| crystal | space group | method | result | observed |
|---|---|---|---|---|
| ordered Ba1.5Ca0.5SnO3 | P-3m1, No. 164 | r2SCAN | average high-frequency dielectric constant ε∞ 4.52 | - |
| BaGe2S5 | Fd-3m, No. 227 | r²SCAN+rVV10 and r²SCAN | average high-frequency dielectric constant ε∞ 4.73 | - |
| Sr2MgGe2O7 | P-421m | r2SCAN | average high-frequency dielectric constant ε∞ 2.90; average static dielectric constant 8.8; average polar optical phonon energy ħω_po 49 meV; ⟨ħω_ph⟩ 44 meV | static permittivity = 8.56 (polycrystal, microwave dielectric measurement) |
| Bi4SnTe7 | P-3m1, No. 164 | r²SCAN+rVV10 and r²SCAN | average high-frequency dielectric constant ε∞ 27.31 | - |
| anti-K2NiF4-type Ba4Bi2O | - | r²SCAN+rVV10 and r²SCAN | average high-frequency dielectric constant ε∞ 8.93 | - |
| LiAlP2S6 | C2/c, No. 15 | r2SCAN | average high-frequency dielectric constant ε∞ 4.90; average static dielectric constant 7.9; average polar optical phonon energy ħω_po 47 meV; ⟨ħω_ph⟩ 36 meV | - |
| Mg2C3 | Pnnm | r2SCAN | average high-frequency dielectric constant ε∞ 5.10; average static dielectric constant 10.1; average polar optical phonon energy ħω_po 75 meV; ⟨ħω_ph⟩ 64 meV | - |
| CdAs2 | I4_122, No. 98 | r2SCAN | average high-frequency dielectric constant ε∞ 12.50; average static dielectric constant 17.7; average polar optical phonon energy ħω_po 14 meV; ⟨ħω_ph⟩ 18 meV | electronic permittivity = 10 (high-frequency reflectivity), static permittivity = 17 (in the basal plane, 295 K, far-infrared reflectivity) |
| cubic PbZrO3 | Pm-3m | r2SCAN | average high-frequency dielectric constant ε∞ 6.18 | PbZrO3 (Pbam): electronic permittivity = 4.8 |
| Sr2Zn2As3 | C2/m, No. 12 | r2SCAN | average high-frequency dielectric constant ε∞ 11.14 | - |
| InGaAlSb3 | Imm2, No. 44 | r²SCAN+rVV10 and r²SCAN | average high-frequency dielectric constant ε∞ 13.20 | - |
| Nb2Rh2GaSb | I-42d, No. 122 | r2SCAN | average high-frequency dielectric constant ε∞ 21.77 | - |
| HfS3 | P2_1/m, No. 11 | r2SCAN | average high-frequency dielectric constant ε∞ 6.80; average static dielectric constant 9.9; average polar optical phonon energy ħω_po 34 meV; ⟨ħω_ph⟩ 29 meV | - |
| Ag2AsOF5 | Imm2 | r2SCAN | average high-frequency dielectric constant ε∞ 2.37 | - |
| SrTiO3 | P21/m | r2SCAN | average high-frequency dielectric constant ε∞ 3.40; average static dielectric constant 9.8; average polar optical phonon energy ħω_po 63 meV; ⟨ħω_ph⟩ 43 meV | SrTiO3 (Pm-3m): electronic permittivity = 6.2 (from n squared); SrTiO3 (perovskite, Pm-3m): static permittivity = 300 (298 K) |
| CdSiP2 | I-42d, No. 122 | r2SCAN | average high-frequency dielectric constant ε∞ 9.60; average static dielectric constant 12.2; average polar optical phonon energy ħω_po 41 meV; ⟨ħω_ph⟩ 33 meV | - |